DFT results

crystal	space group	case	functional	remark	result	expt.
indium sulfide InS	Pnnm, No. 58	+3% shear, axes [010] and [001]	PBEsol	-	reciprocal of the direction-averaged inverse hole effective mass 0.322 mₑ; E(ε) − E(0) 1.434 meV atom⁻¹; shear component of the stress tensor 0.670 GPa	-
GaB2P2Sb	P3m1	-	r2SCAN	-	reciprocal of the direction-averaged inverse hole effective mass 0.229 mₑ	-
Cd2Zn3S3Se2	R3m, No. 160	-	PBEsol	-	reciprocal of the direction-averaged inverse hole effective mass 0.294 mₑ	-
Ca4MgTe4S	Immm, No. 71	-	LDA	-	reciprocal of the direction-averaged inverse hole effective mass 0.597 mₑ	-
SrCaS2O8	R-3	+1.6% uniaxial strain along [0001], other dimensions held	LAK	-	reciprocal of the direction-averaged inverse hole effective mass 2.802 mₑ	-
K2ZrPoO6	Fm-3m	-	SCAN	doubtful	reciprocal of the direction-averaged inverse hole effective mass 1.468 mₑ	-
cesium scandium iodide Cs2ScI5	P4/mmm, No. 123	[001] axis strained uniaxially by +1.5%	PBEsol	doubtful	reciprocal of the direction-averaged inverse hole effective mass 0.786 mₑ	-
CuMnO2	P-1	+1% uniaxial strain along [100]	PBEsol	-	reciprocal of the direction-averaged inverse hole effective mass 1.641 mₑ; largest on-site spin moment 3.482 Bohr magnetons; E(ε) − E(0) 0.568 meV atom⁻¹; σ (uniaxial, tension positive) 1.813 GPa	unstrained CuMnO2 (triclinic low-temperature crednerite (C-1 setting), P-1): ordered moment 3.03 μB (for Mn, 4 K, neutron powder diffraction)